Calculations on tetragonal tungsten(VI) oxide (P4/ncc) (+1.5% uniaxial strain along [001]) with r²SCAN yield a volume of 13.7 Å^3/atom. Experimentally, unstrained WO3 (P4/ncc) has a volume of 13.74 Å³/atom (diffraction).
Calculations on rhombohedral Ni<sub>2</sub>RuAl<sub>4</sub> (R3m) with HISS yield a calculated band gap E<sub>g</sub> of 0.00 eV.
With DFT-LDA, we obtain for hexagonal PtNi<sub>7</sub> (P-6m2) a ΔH<sub>f</sub> of 0.01 eV atom⁻¹.
With r²SCAN, we obtain for hexagonal Sc<sub>2</sub>Mn<sub>3</sub>Fe (P6<sub>3</sub>/mmc) a calculated band gap E<sub>g</sub> of 0.00 eV.
Calculations on Sr2RhCoSi2 (P-4m2) (+1.2% biaxial strain in the (001) plane) with r²SCAN yield a density of states within about 0.2 eV of the Fermi energy of 0.496 states/eV per atom and a mean in-plane stress (negative in compression) of 1.637 GPa.
Calculations on monoclinic Rh<sub>2</sub>FeSe<sub>6</sub> (C2/m) with PET-OMat-S (machine-learned potential) (remark: without LO-TO splitting) yield a highest phonon wavenumber at q = 0 (without LO–TO splitting) of 271 cm-1.
With MVS, we obtain for CoCu (P-3m1) a density of states within about 0.2 eV of the Fermi energy of 0.626 states/eV per atom, a spin polarization ratio near the Fermi energy of -58.46 % and a largest atomic spin magnetic moment of 1.862 μB.
Calculations on hexagonal MoNi<sub>3</sub> (P6<sub>3</sub>/mmc) with r²SCAN yield a mass density of 9.724 g/cc, an average distance from each atom to its closest neighbor of 2.513 Å, a length of lattice vector a of 5.032 Å, a lattice parameter c of 4.237 Å and an average nearest-neighbor distance at the 12-coordinate Ni site of 2.542 Å.
Calculations on orthorhombic carbon ditelluride (CTe<sub>2</sub>) (Pbcn) (at 1 GPa) with TASK yield a directionally averaged hole effective mass (harmonic mean) of 0.356 m₀.
Calculations on C15H30InN3O3S3 (P-1) (at 1.5 GPa) with rVV10 (remark: doubtful) yield an electron effective mass of 4.87 m₀.
Calculations on tetragonal CaMgSb (I4/mmm) with PBEsol+D3 yield a calculated band gap E<sub>g</sub> of 0.00 eV.
With GGA-PBEsol, we obtain for LaAuSe2 (Pnnm) an electron effective mass of 0.33 m₀.
Calculations on trigonal GeSiC (P-3m1) (-2.4% biaxial strain in the (0001) plane) with r2SCAN+rVV10 yield a volume of 14.1 Å^3/atom.
With r2SCAN+rVV10, we obtain for triclinic C<sub>8</sub>H<sub>6</sub>N<sub>2</sub>O<sub>2</sub>S<sub>4</sub> (P-1) (at 6 GPa) an electron effective mass of 0.44 m₀.
With GGA-PBEsol, we obtain for Cr3Au5 (Cmmm) (at 2 GPa) (remark: not the ground state) a length of lattice vector a of 7.156 Å, a b-axis lattice constant of 8.432 Å, a lattice parameter c of 4.271 Å, a mass density of 14.70 g/cc, an average distance from each atom to its closest neighbor of 2.726 Å and a min. Cr–1NN distance of 2.661 Å.
Calculations on monoclinic Ta<sub>2</sub>Re<sub>4</sub>Mo (C2/m) with optB86b-vdW yield a density of states within about 0.2 eV of the Fermi energy of 0.733 states/eV per atom.
With PET-MAD-S 1.6 (machine-learned potential), we obtain for tetragonal TiIrRhGa (I-4m2) a bulk elastic modulus of 203 GPa.
Calculations on normal spinel magnesium aluminate (-0.75% uniaxial strain along [111]) with r²SCAN yield a volume of 9.4 Å^3/atom. As measured, unstrained MgAl2O4 (Fd-3m) has a volume of 9.87 Å³/atom (diffraction).
Calculations on tetragonal Pb<sub>2</sub>SeS (P4/mmm) (+1.5% biaxial strain in the (001) plane) with r²SCAN yield a volume of 28.9 Å^3/atom.
Calculations on hexagonal Hf<sub>3</sub>Cu<sub>4</sub>SiGe (P-6) with SCAN yield a density of states within about 0.2 eV of the Fermi energy of 0.304 states/eV per atom.
With r²SCAN, we obtain for tetragonal YV<sub>2</sub>Ru<sub>3</sub> (P4/mmm) (at 12 GPa) a length of lattice vector a of 2.966 Å, a lattice parameter c of 9.983 Å, a mass density of 9.338 g/cc, an average distance from each atom to its closest neighbor of 2.579 Å, a min. Ru–1NN distance of 2.477 Å and a d<sub>max</sub> from Ru to its first coordination shell of 2.966 Å.
With HSE, we obtain for tetragonal Rb<sub>2</sub>TiClBr<sub>5</sub> (I4mm) a calculated direct band gap of 2.765 eV.
With r²SCAN, we obtain for tetragonal Nb<sub>3</sub>Si<sub>2</sub> (P4/mbm) (at 5 GPa) a calculated band gap E<sub>g</sub> of 0.00 eV.
Calculations on orthorhombic HfTa<sub>2</sub>N (Cmc2<sub>1</sub>) with r²SCAN yield a volume of 15.4 Å^3/atom.
With rev-vdW-DF2, we obtain for Hf3TiS4Se4 (P-3m1) (+0.5% biaxial strain in the (0001) plane) a density of states within about 0.4 eV of the Fermi energy of 0.192 states/eV per atom, a strain energy E<sub>s</sub> of 0.406 meV atom⁻¹ and a mean in-plane stress (negative in compression) of 0.716 GPa.
With HSE, we obtain for monoclinic K<sub>2</sub>SnSeTe (P2<sub>1</sub>/m) a calculated band gap E<sub>g</sub> of 1.24 eV.
With r²SCAN, we obtain for monoclinic SrGeSb<sub>2</sub>O<sub>8</sub> (C2/m) an electron effective mass of 0.39 m₀.
With rev-vdW-DF2, we obtain for orthorhombic tantalum disulfide (TaS<sub>2</sub>) (Fmm2) (on the lattice of CrS2) a density of states within about 0.2 eV of the Fermi energy of 0.855 states/eV per atom and an avg. Fermi velocity v<sub>F</sub> of 2.531 10⁵ m/s.
With GGA-PBEsol, we obtain for rhombohedral Ni<sub>4</sub>GaGe<sub>3</sub> (R3) a ΔH<sub>f</sub> of -0.31 eV atom⁻¹.
Calculations on Ni2Cu7Sn3 (P3m1) (at 20 GPa) with r²SCAN yield a length of lattice vector a of 4.102 Å, a lattice parameter c of 10.10 Å, a mass density of 10.36 g/cc, an average distance from each atom to its closest neighbor of 2.493 Å, a min. Sn–1NN distance of 2.478 Å and a d<sub>max</sub> from Sn to its first coordination shell of 2.964 Å.
Calculations on cubic La<sub>3</sub>RuSn (Pm-3m) with vdW-DF-cx yield a density of states within about 0.2 eV of the Fermi energy of 0.583 states/eV per atom, a G<sub>H</sub> of 29.76 GPa, a Young's modulus E in the Hill approximation of 76.35 GPa, a single-crystal elastic constant C11 of 107.4 GPa, a single-crystal elastic constant C12 of 34.19 GPa and a single-crystal elastic constant C44 of 25.90 GPa.
Calculations on SbBPAs (R3m) with WC yield a calculated band gap E<sub>g</sub> of 0.00 eV.